melilite-type Eu2MgSi2O7: calculated and measured properties

Lattice constant a
- measured: 8.014 Å (293 K, diffraction)
- calculated, PBE+U: 8.092 Å
- calculated, PBEsol: 7.982 Å

Volume
- measured: 13.84 Å³/atom (293 K, diffraction)
- calculated, r²SCAN: 13.73 Å³/atom
- calculated, PBE+U: 14.28 Å³/atom

Net moment
- measured: 1.1 μB (saturation moment per atom, powder, M(H) up to 9 T at 1.8 K)
- calculated, r²SCAN: 1.167 μB/atom
- calculated, PBE+U: 1.167 μB/atom

Lattice constant c
- measured: 5.171 Å (295 K, powder XRD)
- calculated, PBEsol: 5.102 Å
- calculated, PBE+U: 5.234 Å